Crystal, Space group, Case, Method, Result, measured
NaPdTl2F6, "I4/mmm, no. 139", -, r2SCAN, lattice parameter a 5.936 Å; c 8.830 Å; crystallographic density Dx 6.961 g/cm³; mean nearest-neighbour (NN) spacing 2.236 Å, -
ordered In0.5Ga0.5Sb, "P4/mmm, no. 123", +3% uniaxial strain along [110], r2SCAN, lattice parameter a 4.236 Å; crystallographic density Dx 6.687 g/cm³; longest Sb bond length in the first coordination shell 3.050 Å, -
HfPdNi2Si4, "Pm, no. 6", -1.2% uniaxial strain along [001], PBEsol, lattice parameter a 5.333 Å; b-axis lattice constant 3.679 Å; c 5.635 Å; crystallographic density Dx 7.903 g/cm³; mean nearest-neighbour (NN) spacing 2.359 Å; distance from palladium to the closest atom in its first coordination shell 2.478 Å, -
RuCoSi, "P4/nmm, no. 129", -3% biaxial strain in the (001) plane, PBEsol, lattice parameter a 3.403 Å; c 5.967 Å; crystallographic density Dx 9.039 g/cm³; mean nearest-neighbour (NN) spacing 2.319 Å; distance from cobalt to the closest atom in its first coordination shell 2.291 Å; longest Co bond length in the first coordination shell 2.670 Å, -
C2H12B2N2, P21/c, -, r²SCAN+rVV10, lattice parameter a 4.497 Å; b-axis lattice constant 6.697 Å; c 9.608 Å; crystallographic density Dx 1.110 g/cm³; mean nearest-neighbour (NN) spacing 1.113 Å; lattice angle β of the conventional cell 117.6 degrees, "a = 4.576, b = 6.811 Å (single crystal, 100 K, single-crystal diffraction, on the paper's own axes)"
C2H4N2Se2, "P2_1/c, no. 14", at 2 GPa, HSE06+D3, lattice parameter a 3.869 Å; b-axis lattice constant 7.766 Å; c 8.282 Å; crystallographic density Dx 2.941 g/cm³; mean nearest-neighbour (NN) spacing 1.206 Å; distance from hydrogen to the closest atom in its first coordination shell 1.031 Å, -
C3H6O, P21/c, at 6 GPa, r²SCAN+D3(BJ), lattice parameter a 8.661 Å; b-axis lattice constant 3.604 Å; c 8.229 Å; crystallographic density Dx 1.520 g/cm³; mean nearest-neighbour (NN) spacing 1.101 Å; distance from oxygen to the closest atom in its first coordination shell 1.218 Å, "C3H6O (P21/c): a = 9.473, c = 8.983 Å (100 K, powder X-ray diffraction, on the paper's own axes)"
CoB, I41/amd, -0.5% biaxial strain in the (001) plane, r2SCAN, lattice parameter a 2.915 Å; c 14.30 Å; crystallographic density Dx 7.624 g/cm³; mean nearest-neighbour (NN) spacing 1.923 Å; distance from boron to the closest atom in its first coordination shell 1.800 Å; longest B bond length in the first coordination shell 1.800 Å, "unstrained CoB (Pnma): density = 7.25 g/cm³ (single crystal, 291 K, specific gravity)"
Zr2VAl3, R-3m, no spin, PBEsol, lattice parameter a 5.279 Å; c 12.87 Å; crystallographic density Dx 5.042 g/cm³; mean nearest-neighbour (NN) spacing 2.768 Å, -
Sr2Ta2O7, Cmc21, +1% biaxial strain in the (001) plane, r2SCAN, lattice parameter a 4.005 Å; b-axis lattice constant 27.63 Å; c 5.673 Å; crystallographic density Dx 6.868 g/cm³; mean nearest-neighbour (NN) spacing 2.052 Å; distance from strontium to the closest atom in its first coordination shell 2.499 Å, "Sr2Ta2O7 (Cmc21): a = 3.94, b = 27.15, c = 5.692 Å (diffraction, on the paper's own axes)"
Bi2TeO6, Cmce, -2% biaxial strain in the (100) plane, r2SCAN, lattice parameter a 5.456 Å; b-axis lattice constant 16.32 Å; c 5.279 Å; crystallographic density Dx 9.068 g/cm³; mean nearest-neighbour (NN) spacing 2.054 Å; distance from oxygen to the closest atom in its first coordination shell 1.861 Å, -
InAl7N2P6, "Pmm2, no. 25", -2.4% uniaxial strain along [010], r2SCAN, lattice parameter a 3.707 Å; b-axis lattice constant 7.277 Å; c 10.60 Å; crystallographic density Dx 3.006 g/cm³; mean nearest-neighbour (NN) spacing 2.162 Å; distance from aluminum to the closest atom in its first coordination shell 1.967 Å, -
Zr2TiVS8, P-3m1, at 2 GPa, r²SCAN+D3(BJ), lattice parameter a 3.493 Å; c 22.16 Å; crystallographic density Dx 3.814 g/cm³; mean nearest-neighbour (NN) spacing 2.470 Å; distance from sulfur to the closest atom in its first coordination shell 2.405 Å; longest S bond length in the first coordination shell 2.522 Å, -
MgPt4Ni2Pd2, "Imm2, no. 44", -, r2SCAN, lattice parameter a 3.831 Å; b-axis lattice constant 8.240 Å; c 8.175 Å; crystallographic density Dx 14.61 g/cm³; mean nearest-neighbour (NN) spacing 2.657 Å, -
Ag2Cu4Al, "Imm2, no. 44", -, r2SCAN, lattice parameter a 2.787 Å; b-axis lattice constant 3.498 Å; c 19.53 Å; crystallographic density Dx 8.668 g/cm³; mean nearest-neighbour (NN) spacing 2.588 Å, -
dinickel boride, "I4/mcm, no. 140", -0.5% uniaxial strain along [001], r2SCAN, lattice parameter a 4.936 Å; c 4.193 Å; crystallographic density Dx 8.336 g/cm³; mean nearest-neighbour (NN) spacing 2.108 Å; distance from nickel to the closest atom in its first coordination shell 2.113 Å; longest Ni bond length in the first coordination shell 2.677 Å, "unstrained Ni2B (CuAl2 type, I4/mcm): a = 4.989, c = 4.246 Å (X-ray powder diffraction), density = 7.9 g/cm³"
SnSi8C, "R3m, no. 160", -1.6% uniaxial strain along [11-20], r2SCAN, lattice parameter a 3.785 Å; c 47.10 Å; crystallographic density Dx 3.063 g/cm³; mean nearest-neighbour (NN) spacing 2.243 Å; distance from tin to the closest atom in its first coordination shell 2.478 Å; longest Sn bond length in the first coordination shell 2.580 Å, -
Ag2Sb2SeS5, "Cm, no. 8", at 3 GPa, r2SCAN, lattice parameter a 13.98 Å; b-axis lattice constant 3.768 Å; c 9.418 Å; crystallographic density Dx 5.006 g/cm³; mean nearest-neighbour (NN) spacing 2.478 Å, -
C4H7I2NS2, "Cc, no. 9", +2.4% uniaxial strain along [010], r2SCAN, lattice parameter a 16.13 Å; b-axis lattice constant 6.133 Å; crystallographic density Dx 2.509 g/cm³; mean nearest-neighbour (NN) spacing 1.410 Å; distance from nitrogen to the closest atom in its first coordination shell 1.321 Å; longest N bond length in the first coordination shell 1.463 Å, "C4H7I2NS2 (Cc): a = 16.121, b = 5.95, c = 13.105 Å (293 K, X-ray diffraction, on the paper's own axes)"
Pb3CdSSe3, "Cm, no. 8", -, HSE06, lattice parameter a 14.04 Å; b-axis lattice constant 4.256 Å; c 7.379 Å; crystallographic density Dx 7.690 g/cm³; mean nearest-neighbour (NN) spacing 2.885 Å; lattice angle β of the conventional cell 100.6 degrees, -
C3H9ISn, "P2_1/m, no. 11", at 3 GPa, r²SCAN+D3(BJ), lattice parameter a 6.112 Å; b-axis lattice constant 7.557 Å; c 6.497 Å; crystallographic density Dx 3.218 g/cm³; mean nearest-neighbour (NN) spacing 1.283 Å; distance from iodine to the closest atom in its first coordination shell 2.831 Å, -
NbPt, "P2/m, no. 10", -, r2SCAN, lattice parameter a 5.005 Å; b-axis lattice constant 2.796 Å; c 7.098 Å; crystallographic density Dx 14.77 g/cm³; mean nearest-neighbour (NN) spacing 2.796 Å; lattice angle β of the conventional cell 102.0 degrees, -
HFeOSe, "Pm, no. 6", -1% biaxial strain in the (010) plane, r2SCAN, lattice parameter a 5.853 Å; b-axis lattice constant 3.129 Å; c 6.009 Å; crystallographic density Dx 4.609 g/cm³; mean nearest-neighbour (NN) spacing 1.619 Å; distance from iron to the closest atom in its first coordination shell 1.813 Å, -
hafnium(III) nitride, "P6_3/mmc, no. 194", -1.5% uniaxial strain along [0001], r2SCAN, lattice parameter a 3.152 Å; c 5.346 Å; crystallographic density Dx 13.90 g/cm³; mean nearest-neighbour (NN) spacing 2.258 Å; distance from hafnium to the closest atom in its first coordination shell 2.258 Å; longest Hf bond length in the first coordination shell 2.258 Å, "unstrained HfN (fcc, Fm-3m): density = 13.84 g/cm³ (theoretical density)"